MS2 run on AgBiSiSe4 [I-4, #82] finished: energy of formation = -0.23 eV per atom
PBEsol+D3 run on NaBrF2 [R-3m, #166], external pressure of 5 GPa finished: volume = 15.8 Å³ per atom
r2SCAN+D3(BJ) run on UO2Br [Cmcm, #63], [100] axis strained uniaxially by +2.4% finished: volume = 21.2 Å³ per atom [experimental value: unstrained UO2Br (Cmcm): volume 20.63 Å³/atom (diffraction)]
r2SCAN run on Fr2Ni2Br3Cl3 [R-3m, #166], same cell size and shape as Fr2Pd2Br3Cl3 finished: mean distance to the nearest neighbour = 2.793 Å, mean distance from the Ni site to its 6 nearest neighbours = 2.592 Å
PBEsol run on LiS [P63/mmc] finished: density = 2.046 g/cm³, mean distance to the nearest neighbour = 2.358 Å, lattice constant a = 3.939 Å, lattice constant c = 9.423 Å, mean distance from the S site to its first shell of neighbours = 2.154 Å
r2SCAN run on Aurivillius-phase BaBi2Ta2O9 [I4/mmm, #139] finished: lattice constant a = 3.941 Å, lattice constant c = 24.80 Å, density = 9.151 g/cm³, mean distance to the nearest neighbour = 2.117 Å [experimental value: a = 3.926, c = 25.587 Å (diffraction)]
r2SCAN run on CdPbAsSb [I2_12_12_1, #24] finished: density of states within about 0.2 eV of the Fermi level = 0.081 states/eV per atom
r2SCAN run on Ca2MgO3 [Immm] finished: shear modulus (Hill average) = 86.91 GPa, Young's modulus (Hill average) = 212.2 GPa, Poisson's ratio (Hill average) = 0.221, longitudinal speed of sound in a polycrystal = 8.428 km/s, transverse speed of sound in a polycrystal = 5.044 km/s